We ran DFT-HSE06 on GeMoO4 in I41md and found that its formation enthalpy is -1.74 eV atom⁻¹.

When the (111) surface of MgZr3 in Pm-3m is calculated with DFT-r2SCAN, the E_vac − EF is 4.01 eV.

When Cu₂Ga₃Zr₂ in Cmcm is calculated with r2SCAN+rVV10, the formation enthalpy is -0.52 eV atom⁻¹.

When GeSe₃Tl₂ in P1̄ is calculated with DFT-HSE06, the calculated electronic band gap is 1.60 eV. Experimentally, GeSe3Tl2 (P-1) has a band gap of 1.7 eV (triclinic).

When LiSn₃ in I4/mmm is calculated with r2SCAN+rVV10, the particle elongation (Gibbs–Wulff construction) is 1.05, the flatness of the equilibrium crystal shape is 1, the Wulff area fraction of the main facet family is 24 %, the Wulff-averaged surface energy is 0.481 J/m2, the formation energy at a particle size of 5 nm is 0.015 eV atom⁻¹ and the Wulff shape sphericity Ψ is 0.98.

We ran RPBE on the (0001) BiCdSbSn surface in R3m (remark: relaxed again to a volume 10% larger than its try's) and found that its energy of adsorption of CO (GGA-RPBE) is -0.01 eV, its energy of adsorption of COOH (GGA-RPBE) is 0.16 eV and its ΔE_CO* − ΔE_COOH* calculated with RPBE is -0.17 eV.

When CCdHf₂ in P6₃/mmc is calculated with DFT-r2SCAN, the density is 11.39 g/cm^3, the cohesive energy is 5.99 eV atom⁻¹ and the density of states at the Fermi energy is 0.38 per eV per atom.

When INa₃O in P6₃/mmc is calculated with the study of doping limits (r2SCAN+rVV10, against HSE06's band edges), the upper limit of the Fermi level under n-type doping, measured down from the CBM is -0.47 eV and the p-type Fermi level limit above Ev is 0.21 eV.

We ran DFT-r2SCAN on the (112̄2) Ni₃SiW₂ Laves phase surface and found that its r²SCAN adsorption energy E_ads of molecularly adsorbed H₂S is -1.26 eV.

When Sc6GeS5 in C2/m is calculated with DFT-r2SCAN, the atomic volume is 18.3 Å^3/atom.

When Hᵢ in AlCo₂Si₂ in P3̄m1 is calculated with DFT-r2SCAN, the E_bind (single H interstitial) is -0.66 eV, the V(host + one H atom) − V(host) is 2.3 Å3 and the H-induced change in net cell magnetic moment (one atom added) is 0.00 Bohr magnetons.

We ran DFT-r2SCAN on C₂NiTi₄ in Cmcm and found that its atomic volume is 12.4 Å^3/atom.

When the (112̄2) Mn5Si3-type Si₃Zr₅ surface in P6₃/mcm is calculated with DFT-r2SCAN, the γ_surf is 1.91 J/m2.

When Cu11V6O26 in P-1 is calculated with r2SCAN+U, the shear modulus is 43 GPa and the Young's modulus is 110 GPa.

We ran DFT-HSE06 on delafossite copper gallium oxide and found that its calculated lowest direct bandgap is 3.82 eV and its calculated Eg^SOC is 2.45 eV. In the lab, it shows a band gap of 2.55 eV (powder, optical absorption). In the lab, CuGaO2 (Pna21) shows a band gap of 1.47 eV (powder, diffuse reflectance absorption edge).

We ran DFT-r2SCAN on Au₈In₃Sn in Cm and found that its net magnetization is 0.00 μB/atom.

When gadolinium orthogallate in Pnma is calculated with DFT-HSE06, the calculated lowest direct bandgap is 5.73 eV.

We ran DFT-r2SCAN on BaPd₂S₄ in P2₁/m and found that its formation enthalpy is -1.01 eV atom⁻¹.

When SbScZr₂ in Cmcm is calculated with DFT-r2SCAN, the atomic volume is 23.5 Å^3/atom.

When CuHg₂InS₄ in I4̄ is calculated with DFT-r2SCAN, the B0 is 66 GPa.

We ran DFT-HSE06 on zinc diarsenide in P4₃2₁2 and found that its calculated lowest direct bandgap is 1.80 eV and its calculated Eg^SOC is 1.72 eV. Experimentally, ZnAs2 (P21/c) has a band gap of 0.92 eV. Experimentally, ZnAs2 (monoclinic, P21/c) has a band gap of 1.05 eV (exciton optical spectroscopy).

When Ag₅Ba in P6/mmm is calculated with DFT-r2SCAN, the atomic volume is 22.8 Å^3/atom. When it is measured, the volume is 21.94 Å³/atom (diffraction).

When Mo16Ni31Sn in Fmm2 is calculated with DFT-r2SCAN, the B0 is 249 GPa.

When the (0 1 0) Cd₂MgNi₂Tb₂ surface in Cmmm (no spin) is calculated with DFT-r2SCAN, the γ_surf is 0.93 J/m2.